Computed values

| formula | symmetry | system | functional | remark | result | experimental value |
|---|---|---|---|---|---|---|
| CaOsPtSi2 | I-4m2 | - | r²SCAN | without LO-TO splitting | highest optical phonon frequency at Γ 444 cm^-1 | - |
| Sc4HfZrCo6 | I4/mmm | - | HSE06 | - | magnetic moment per atom 0.21 Bohr magnetons per atom | - |
| NbIr | P2/m | - | r²SCAN | - | V/N 15.9 Å³ per atom | NbIr (P4/mmm): volume 15.65 Å³/atom (diffraction) |
| CdSiP2 | I-42d | +2.4% uniaxial strain along [110] | r²SCAN | - | V/N 21.4 Å³ per atom | - |